C21H17ClFN3O2 (P1): calculated and measured properties

### Volume
| source | value | notes |
|---|---|---|
| r²SCAN+rVV10 | 9.85 Å³/atom | calculated |
| experiment | 10.26 Å³/atom | 100 K, diffraction |